DFT results

GGA-PBEsol gives a (100) film of AlCu (about 11 Å thick) an E_vac − EF of 4.67 eV. GGA-PBE predicts that the (010) surface of HfTiN (Cmmm) (11.2 Å film) has an E_vac − EF of 3.55 eV. LDA gives the (010) facet of monoclinic RhSi (P2_1/c) (4.6 Å film) an E_vac − EF of 5.04 eV. GGA-PBE predicts that the (11-20) facet of hexagonal MnCo (P-6m2) (7.3 Å film) (remark: doubtful) has an E_vac − EF of 4.02 eV. GGA-PBE predicts that a thin (111)-oriented layer of ScPt3 (about 9 Å thick, with Al for the outermost Sc) has an E_vac − EF of 5.05 eV. LDA gives a nanosheet of monoclinic Hf2TiSe6 (C2/m) (2 layers) (remark: doubtful) an E_vac − EF of 5.58 eV. GGA-PBEsol gives the (100) surface of Hf4CN (Cmmm) (15.2 Å film) an E_vac − EF of 3.15 eV. GGA-PBE gives the (100) surface of Co2NiSi6 (Immm) (7.5 Å film) an E_vac − EF of 5.03 eV. GGA-PBEsol predicts that the (010) facet of monoclinic Ba2SrSi6 (C2/m) (8.0 Å film) has an E_vac − EF of 3.33 eV. r²SCAN predicts that iodine at the tellurium position (I_Te) in a sheet of InTe (25% I) (remark: doubtful) has an E_vac − EF of 4.15 eV. RPBE predicts that a nanosheet of TiSe2 has an E_vac − EF of 5.26 eV. GGA-PBEsol predicts that the (110) facet of Heusler Ru2FeSn (6.5 Å film) has an E_vac − EF of 4.66 eV. When Al (phase not stated) is measured, the work function is 4.25 eV (vacuum work function). GGA-PBEsol predicts that the (11-20) facet of hcp Al (P6_3/mmc) (11.4 Å film) has an E_vac − EF of 4.10 eV. GGA-PBE gives the (100) surface of VCoSi (Pnma) (8.9 Å film) an E_vac − EF of 4.83 eV. In the lab, V2O3 (R-3c) shows a work function of 4.9 eV (photoemission spectroscopy). GGA-PBE gives the (0001) surface of corundum-type V2O3 (R-3c) (7.2 Å film) an E_vac − EF of 3.27 eV. GGA-PBEsol gives the (001) surface of lautite (CuAsS) (Pnma) (5.5 Å film) an E_vac − EF of 4.65 eV. GGA-PBEsol gives the (001) facet of orthorhombic W2MoSi6 (C222) (6.6 Å film) an E_vac − EF of 4.39 eV. GGA-PBE gives the (010) facet of orthorhombic YTlGe (Cmcm) (5.2 Å film) an E_vac − EF of 3.68 eV. r2SCAN+D3(BJ) predicts that a thin (11-20)-oriented layer of ordered InP0.5As0.5 (about 10 Å thick ({110} on the underlying cubic axes)) has an E_vac − EF of 4.65 eV. GGA-PBE predicts that the (11-20) surface of ScTaC2 (R-3m) (4.8 Å film) has an E_vac − EF of 3.93 eV. GGA-PBE gives the (10-11) surface of Sb3In2 (P-3m1) (14.3 Å film) an E_vac − EF of 4.23 eV. GGA-PBEsol gives the (11-20) facet of rhombohedral AgCu (R-3m) (6.9 Å film) an E_vac − EF of 4.33 eV. GGA-PBEsol predicts that the (100) facet of monoclinic CoPtGeSi (P2_1) (14.4 Å film) has an E_vac − EF of 4.74 eV. GGA-PBEsol predicts that the (001) surface of Co2Si (Pnma) (7.0 Å film) has an E_vac − EF of 4.76 eV. LDA predicts that a sheet of PdNb2S6 (C2/m) (1 layer) has an E_vac − EF of 5.83 eV. RPBE gives a thin (111)-oriented layer of Ir (about 11 Å thick) an E_vac − EF of 5.38 eV. GGA-PBEsol gives the (110) facet of tetragonal ZrVC2 (P4/mmm) (6.7 Å film) an E_vac − EF of 3.43 eV. Measurements on the (110) surface of Rh (Fm-3m) find a work function of 4.8 eV ((110) face). GGA-PBEsol gives the (110) facet of cubic Rh (Fm-3m) (6.7 Å film) an E_vac − EF of 4.65 eV. GGA-PBE predicts that the (10-10) facet of hexagonal W2AlN (P6_3/mmc) (4.9 Å film) has an E_vac − EF of 4.46 eV. PW91 predicts that the (010) facet of orthorhombic W2Co2BP (Pmn2_1) (17.5 Å film) has an E_vac − EF of 5.00 eV. GGA-PBEsol predicts that the (100) surface of IrO2 (P42/mnm) (6.8 Å film) has an E_vac − EF of 6.33 eV. LDA predicts that the (110) surface of Heusler Ni2MnSn (Fm-3m) (8.4 Å film) has an E_vac − EF of 4.72 eV.